DFT results

Crystal & Symmetry & Case & Method & Remark & Result & experiment \\
\hline
cubic Ag2O & Pn-3m & - & r2SCAN+rVV10 & - & volume 17.6 Å³/atom & volume = 17.98 Å³/atom (diffraction) \\
stannite Cu2HgSiTe4 & I-42m & - & HSEsol & - & formation energy -0.23 eV/atom & - \\
(001) TaSe3 surface & P21/m & - & r2SCAN+rVV10 & - & work function 5.60 eV & - \\
(01-12) Mn3FeSi4 surface & R3 & - & r²SCAN & - & surface energy 1.86 J/m2 & - \\
Sr6La3Ga2GeV6O27 & P-31m & - & r²SCAN & - & shear modulus 98 GPa; Young's modulus 252 GPa & - \\
Mo2O3 & P6322 & - & r2SCAN+U & - & theoretical least direct gap 2.67 eV & - \\
HgWAsPSe2 & P3m1 & - & r2SCAN+rVV10 & - & density 7.98 g/cm³; cohesive energy 3.79 eV/atom & - \\
Mg6ZrS8 & Cmmm & - & HSE06 & - & theoretical least direct gap 2.92 eV; density 2.91 g/cm³; energy above competing phases 27 meV/atom & - \\
(111) Y2NiRh surface & Fm-3m & non-spin-polarized & r²SCAN & - & work function 3.05 eV & - \\
tetragonal LaVO4 & I41/amd & - & HSE06 & - & lattice thermal conductivity along a at 300 K by the Boltzmann equation in HSE06 6.68 W/(m K); lattice thermal conductivity along b at 300 K by the Boltzmann equation in HSE06 6.68 W/(m K); lattice thermal conductivity along c at 300 K by the Boltzmann equation in HSE06 10.13 W/(m K); free path beyond which half of the heat is carried at 300 K by the Boltzmann equation in HSE06 37.7 nm; mean lattice thermal conductivity with one isotope of each element at 300 K by the Boltzmann equation in HSE06 7.83 W/(m K); share of the heat-carrying phonons' scattering that is by four-phonon collisions at 300 K by the Boltzmann equation in HSE06 7.0 % & - \\
Hg2SO4 & P2/c & - & r2SCAN+rVV10 & - & bulk modulus 49 GPa & - \\
(11-20) ordered Ga0.5Al0.5SiAs surface & P3m1 & - & r2SCAN+rVV10 & - & surface energy 1.16 J/m2 & - \\
Al4Si4C7 & R-3m & - & HSE06 & - & theoretical least direct gap 2.36 eV; density 3.12 g/cm³; energy above competing phases 75 meV/atom & - \\
Mg6AuAl3 & P63mc & - & PBEsol & - & formation energy -0.10 eV/atom & - \\
(110) MgAs2 surface & I4122 & - & r²SCAN & perhaps lowered by a distortion & surface energy 0.94 J/m2 & - \\
Nb2O3F3 & F-43m & - & r²SCAN & - & density 3.12 g/cm³; energy above competing phases 105 meV/atom; cohesive energy 6.04 eV/atom; states at Fermi level 0.11 per eV per atom & - \\
layered LiRhO2 & - & - & r²SCAN & - & bulk modulus 135 GPa & - \\
CaMg2P2 & P-3m1 & - & G0W0@r2SCAN & - & theoretical excess of the least direct gap over the band gap by G0W0, before the exciton 0.98 eV & - \\
SmNiB4 & Pbam & - & r²SCAN & - & shear modulus 145 GPa; Young's modulus 349 GPa & - \\
In4S5 & I4/m & - & r²SCAN & - & theoretical band gap 0.00 eV & In4S5 (phase not stated): band gap = 0.9 eV (single crystal, 293 K, p-type, from half-maximum of long-wavelength photoresponse edge, photoconductivity spectral edge) \\
ScC & Pmmn & - & PBEsol & - & volume 12.2 Å³/atom & - \\
Rb3Cu5Se5 & Imm2 & - & r2SCAN+rVV10 & - & density 4.85 g/cm³; energy above competing phases 42 meV/atom; cohesive energy 3.46 eV/atom; states at Fermi level 0.50 per eV per atom & - \\
MgZn2BeTe4 & I-4 & - & r²SCAN & - & volume 28.2 Å³/atom & - \\
BeS2 & Pa-3 & - & HSE06 & - & static dielectric constant 20.4 & - \\